Computed values

VNbC<sub>2</sub> [Fd-3m] was studied in PET-OMAD-S (machine-learned potential), where its V/N equals 9.9 Å³ per atom.
Ag<sub>3</sub>Bi<sub>2</sub>AsS<sub>6</sub> [P-3m1] was studied in PET-OMat-S (machine-learned potential), where its V/N equals 21.5 Å³ per atom.
Rb2CrF6 [Fm-3m] (+2% biaxial strain in the (001) plane) was studied in DFT-PBEsol, where its density equals 3.620 g/cm3, its mean nearest-neighbour (NN) spacing equals 2.092 Å, its shortest Rb nearest-neighbour distance equals 3.010 Å, its longest Rb–X distance (X = first-shell neighbor) equals 3.064 Å and its out-of-plane strain normal to (001) equals -2.168 %.
Mo<sub>4</sub>Re<sub>2</sub>Fe<sub>7</sub> [R-3m] was studied in DFT-PBE, where its formation energy from the elements equals -0.03 eV per atom.
SrRuO<sub>3</sub> [Pm-3m] (fixed SrHfO<sub>3</sub> cell) was studied in DFT-PBE, where its near-Fermi-level density of states (DOS, window half-width ≈ 0.2 eV) equals 0.347 states/eV per atom, its spin polarization near the Fermi level equals -29.08 % and its largest local spin magnetic moment μ<sub>spin</sub> equals 1.713 Bohr magnetons. As measured, unstrained SrRuO3 (Pnma) has an ordered moment of 1.4 μB (for Ru, neutron powder diffraction).
Within DFT-PBEsol, MnFe<sub>2</sub>Pd<sub>3</sub> [P4/mmm] is found to have a near-Fermi-level density of states (DOS, window half-width ≈ 0.2 eV) of 0.732 states/eV per atom, a spin polarization near the Fermi level of -59.66 % and a largest local spin magnetic moment μ<sub>spin</sub> of 3.797 Bohr magnetons.
Within PBE+D3(BJ)-ATM, α-cristobalite SiO<sub>2</sub> (at 6 GPa) is found to have a m<sub>h</sub>* (harmonic average over directions) of 1.825 m_e.
TiTaAl<sub>2</sub> [P4/mmm] was studied in PET-OMat-S (machine-learned potential), where its minimum optical phonon frequency ω<sub>min</sub> at the Γ point (imaginary modes negative) equals 128.0 cm⁻¹.
Within DFT-PBE, LiAlPBr [P63mc] is found to have a near-Fermi-level density of states (DOS, window half-width ≈ 0.2 eV) of 0.281 states/eV per atom.
Ga<sub>2</sub>AlAsSb<sub>2</sub> [P3m1] was studied in DFT (LDA), where its formation energy from the elements equals -0.21 eV per atom.
Within DFT-PBEsol, In<sub>4</sub>PAs<sub>2</sub>Sb [Pmm2] (remark: doubtful) is found to have a Hill-averaged shear modulus G<sub>H</sub> of 25.77 GPa, an isotropic Young's modulus in the Voigt–Reuss–Hill (VRH) scheme of 66.68 GPa, a polycrystalline Poisson's ratio ν (Hill average) of 0.294, a Vickers hardness (empirical model) of 3.891 GPa, a speed of sound (longitudinal, polycrystalline) of 4.021 km/s and a speed of sound (shear waves, polycrystal) of 2.173 km/s.
Within DFT-PBE, GaAl<sub>2</sub>SbAs<sub>2</sub> [I-4m2] (at 6 GPa) (remark: without LO-TO splitting) is found to have a highest optical phonon frequency at Γ of 388 cm⁻¹.
Within PET-MAD-S 1.6 (machine-learned potential), CaPb<sub>2</sub>Zr<sub>3</sub>O<sub>9</sub> [P4mm] ((001) in-plane biaxial strain of -1%) is found to have a V/N of 14.3 Å³ per atom.
Within MS2, NiCoSi [F-43m] (remark: doubtful) is found to have a near-Fermi-level density of states (DOS, window half-width ≈ 0.2 eV) of 0.852 states/eV per atom.
LaBiGa2O6 [P4/mmm] (at 9 GPa) was studied in HSE06@PBE, where its calculated E<sub>g</sub>^dir equals 4.462 eV.
CrFeO3 [R32] was studied in PET-OMat-S (machine-learned potential), where its compression modulus equals 193 GPa.
BeZnSeTe [Pmm2] (+3.6% biaxial strain in the (100) plane, other dimensions held) was studied in PBE+D3(BJ), where its calculated band-gap energy equals 1.15 eV.
Within r²SCAN+D3(BJ), 1T-HfSe<sub>2</sub> (remark: without LO-TO splitting) is found to have a highest optical phonon frequency at Γ of 223 cm⁻¹.
CdS [P63mc] (on the lattice of CdSe) was studied in HSE06@PBE, where its calculated E<sub>g</sub>^dir equals 1.601 eV. In experiments on unstrained CdS (hexagonal (wurtzite), P63mc), the band gap is 2.44 eV (powder, UV-Vis diffuse reflectance).
Ta<sub>3</sub>NbS<sub>10</sub> [Pmm2] was studied in DFT-PBE, where its V/N equals 22.9 Å³ per atom.
Al<sub>3</sub>PAsSb [P3m1] was studied in DFT (LDA), where its minimum optical phonon frequency ω<sub>min</sub> at the Γ point (imaginary modes negative) equals 53.32 cm⁻¹.
Within DFT-r2SCAN, Cs<sub>3</sub>Rb [Fm-3m] ((111) in-plane biaxial strain of -1%) is found to have a near-Fermi-level density of states (DOS, window half-width ≈ 0.2 eV) of 0.989 states/eV per atom and a Fermi-surface average of v<sub>F</sub> of 4.664 10⁵ m/s.
moncheite (PtTe<sub>2</sub>) (at 4.5 GPa) was studied in DFT (LDA), where its out-of-plane (c-axis) ρλ product equals 15.80 10⁻¹⁶ Ω m².
Within DFT-PBE, Ga<sub>2</sub>Al<sub>2</sub>GeO<sub>8</sub> [Cm] is found to have a m<sub>h</sub>* (harmonic average over directions) of 3.056 m_e.